{"compound": "rhombohedral digallium triselenide (Ga2Se3)", "space_group": "R-3c, no. 167", "method": "DFT-PBE", "V/N [Å3/atom]": 22.3, "expt.": "Ga2Se3 (Cc): volume 24.56 Å³/atom (diffraction)"}
{"compound": "cubic scandium tribromide (ScBr3)", "space_group": "Pm-3m, no. 221", "method": "MACE-MPA-0 (machine-learned potential)", "V/N [Å3/atom]": 38.1}